formula & symmetry & functional & result & measured \\
\hline
K5CuSb2 & R-3m & PBE & computed direct band gap 0.85 eV & - \\
monoclinic Cu$_3$ScS$_3$ & P2$_1$/m & HSE06 & net magnetic moment μ 0.00 μB per atom & - \\
rhombohedral Li$_4$SnS$_3$ & R$\bar{3}$m & r²SCAN & net magnetic moment μ 0.00 μB per atom & - \\
cubic IrTeI & F$\bar{4}$3m & r²SCAN+D4 & computed direct band gap 1.11 eV & - \\
trigonal CdThBr$_6$ & P$\bar{3}$1c & r²SCAN+D4 & density ρ 4.91 g/cm^3 & - \\
orthorhombic CaIn$_2$Te$_4$ & Cccm & HSE06 & computed direct band gap 1.89 eV & - \\
Nb4CoP & P4/mcc & r²SCAN & average volume per atom 15.6 Å3/atom & volume = 15.58 Å³/atom (diffraction) \\
monoclinic KSbO$_2$ & C2/c & r²SCAN & average volume per atom 18.8 Å3/atom & - \\
rhombohedral HgIn$_6$Bi$_2$ & R$\bar{3}$m & PBE & average volume per atom 29.3 Å3/atom & - \\
rhombohedral nickel oxide (NiO) & R$\bar{3}$m & r²SCAN+U & density ρ 6.76 g/cm^3; formation energy with respect to competing phases 17 meV atom⁻¹ & NiO (fcc, Fm-3m): density = 6.72 g/cm³ \\
Mn3Pd11 & Cmmm & PBE & density ρ 10.49 g/cm^3; E$_{coh}$ per atom 3.95 eV atom⁻¹; density of states at the Fermi energy 0.97 per eV per atom & - \\
tetragonal CuIn$_3$Sb$_2$Se$_2$ & P$\bar{4}$m2 & HSE06 & computed direct band gap 0.24 eV & - \\
orthorhombic Fe$_2$F$_7$ & Imma & r²SCAN+U & heat of formation -2.32 eV atom⁻¹ & - \\
trigonal SrCo$_3$O$_6$ & P$\bar{3}$1m & r²SCAN & heat of formation -1.72 eV atom⁻¹ & - \\
GdPd2Si & Pnma & r²SCAN & modulus of elasticity in shear 46.8 GPa; Young's modulus 125 GPa & - \\
trigonal LiCo$_2$O$_3$ & P$\bar{3}$m1 & r²SCAN+U+rVV10 & net magnetic moment μ 0.00 μB per atom & - \\